DFT results

Task: estimate the DFT-r2SCAN result for Se3Ta2 in P2_1/m, No. 11.
Answer: computed bandgap energy 0.00 eV

Task: estimate the Boltzmann equation in r²SCAN+rVV10 result for In2S4SeSr2 in P-3m1, No. 164.
Answer: coherence fraction κC/(κP + κC) at 300 K from r2SCAN BTE calculations 2.36 %, ratio of maximum to minimum directional lattice thermal conductivity at 300 K from the Boltzmann transport equation with the r2SCAN functional 3.77, lowest directional κL at 300 K (r2SCAN, phonon BTE) 1.68 W/m-K, mean phonon Γ/ω at 300 K (r2SCAN BTE) 1.64 % and average lattice thermal conductivity at 300 K (r2SCAN+rVV10) 4.77 W/m-K

Task: estimate the DFT-r2SCAN result for the (01-15) surface of Hf4CN3 in R-3m.
Answer: surface energy per unit area 1.99 J m-2

Task: estimate the r²SCAN+U result for scheelite-type strontium molybdate in I4_1/a, No. 88.
Answer: r2SCAN+U phonon thermal conductivity in the a direction at 300 K from Boltzmann transport theory 3.89 W/m-K, lattice thermal conductivity along the b axis at 300 K (BTE, r2SCAN+U) 3.89 W/m-K, c-axis lattice thermal conductivity at 300 K from the Boltzmann transport equation with r2SCAN+U 3.34 W/m-K, largest principal value of the r2SCAN+U BTE lattice thermal conductivity tensor at 300 K 3.89 W/m-K, mean free path at which the normalized cumulative κph reaches 0.5 at 300 K in r²SCAN+U BTE calculations 16.6 nm and r2SCAN+U BTE mean phonon thermal conductivity at 300 K neglecting phonon-isotope scattering 3.76 W/m-K
Experimentally, SrMoO4 (I41/a) has a thermal conductivity of 4.04 W/(m K) (in the basal plane, 295 K, quoted from Flournoy and Brixner 1965) and a thermal conductivity of 4.2 W/(m K) (tetragonal, single crystal, along c, 300 K).

Task: estimate the DFT-r2SCAN result for Cd4OS3 in Pmn21.
Answer: heat of formation -0.88 eV atom⁻¹

Q: What does DFT-PBEsol give for beta-diniobium nitride?
A: The resistivity ρ at 300 K is 26.3 μΩ-cm.
Measurements on Nb2N (β, hexagonal close-packed, P63/mmc) find a resistivity of 142 μΩ cm.

Task: estimate the r²SCAN+U result for sodium iron trifluoride in Pnma, No. 62.
Answer: largest atom-resolved magnetic moment 3.44 μB, magnetization 0.00 T and E(lowest non-FM order) − E(FM) -25 meV per magnetic atom
Experimentally, it has an ordered moment of 4.242 μB (for Fe, powder neutron diffraction).

Q: What does DFT-r2SCAN give for In4Mg5Pd2 in P2_1/c, No. 14?
A: The width of the hyperbolic energy window is 0.00 eV, the CIELAB chroma is 2, the L* is 89, the a* is 0.00, the b* is 2 and the smallest eigenvalue of the plasma frequency tensor is 4.07 eV.

Q: What does DFT-HSE06 give for SrNb2O6 in Pnma?
A: The cell volume per atom is 13.1 Å³/atom.
Experiment gives SrNb2O6 (P21/c) a volume of 13.18 Å³/atom (diffraction).

Task: estimate the DFT-r2SCAN result for bridgmanite (magnesium metasilicate) in Pnma, No. 62.
Answer: electronic part of the relative permittivity at the r²SCAN level 3.18
As measured, MgSiO3 (Pbca) has an electronic permittivity of 2.76 (along a, 60 K, polarised infrared reflectance).

Q: What does DFT-r2SCAN give for AlCFe3 in R-3m, No. 166?
A: The density is 6.18 g/cm³, the energy above the lowest-energy combination of other phases is 118 meV per atom, the cohesion energy is 5.07 eV atom⁻¹ and the Fermi-level density of states is 0.64 per eV per atom.

Q: What does r²SCAN+rVV10 give for RbBiSiS4 in P21/c?
A: The cell volume per atom is 26.2 Å³/atom.
In the lab, it shows a volume of 26.63 Å³/atom (153 K, diffraction).

Q: What does DFT-PBEsol give for Sb3Sn3Ti10 in P-62m, No. 189?
A: The cell volume per atom is 18.4 Å³/atom.

Task: estimate the r²SCAN+rVV10 result for GeIn2Te in I-42d, No. 122.
Answer: cell volume per atom 32.2 Å³/atom

Task: estimate the DFT-r2SCAN result for CaNiRuB2 in I-4m2.
Answer: median-to-maximum ratio of the plasma frequencies along the three principal axes 1, fraction of incident solar radiation absorbed by a flat surface 50 %, visible light transmission (VLT) at 10 nm film thickness 34 %, localized surface plasmon resonance quality factor −ε1/ε2 at 633 nm 0.00, reflectance at 633 nm 46 % and reflectance contrast between polarisations at 633 nm 25 points

Q: What does G₀W₀@r²SCAN give for HgMgO2 in R-3m, No. 166 (start: r²SCAN)?
A: The minimum direct G0W0 band gap (r2SCAN starting point) is 4.11 eV and the Eg,dir − Eg (G0W0 on r2SCAN) is 0.50 eV.

Task: estimate the DFT-HSE06 result for Bi2MnS4 in C2/m.
Answer: computed minimum direct energy gap 2.10 eV and computed SOC-corrected band gap 1.31 eV

Task: estimate the DFT-r2SCAN result for L12 Fe3Ga in Pm-3m.
Answer: width of the hyperbolic energy window 0.00 eV, CIELAB chroma 8, L* 85, a* 2, b* 8 and smallest eigenvalue of the plasma frequency tensor 3.69 eV

Task: estimate the HSE06, on the structure from r²SCAN result for thortveitite-type indium germanate in C2/m, No. 12.
Answer: high-frequency dielectric constant (HSE06) 3.41

Task: estimate the DFT-r2SCAN result for In2Rh2Sn in P-3m1, No. 164.
Answer: line resistivity at 8 nm linewidth and 300 K (square cross-section, r2SCAN) 21.4 μΩ-cm

Q: What does r²SCAN+U give for LiTi(HAsO4)(AsO4) in Pc?
A: The cell volume per atom is 11.7 Å³/atom.

Task: estimate the DFT-r2SCAN result for a (001)-oriented surface of C2V5 in C2/m, No. 12.
Answer: surface energy per unit area 3.03 J m-2

Task: estimate the r²SCAN+rVV10 result for Rh3S2Tl2 in R-3m, No. 166.
Answer: cell volume per atom 18.5 Å³/atom

Task: estimate the DFT-HSE06 result for BaO3 in Aea2, No. 41.
Answer: computed minimum direct energy gap 4.49 eV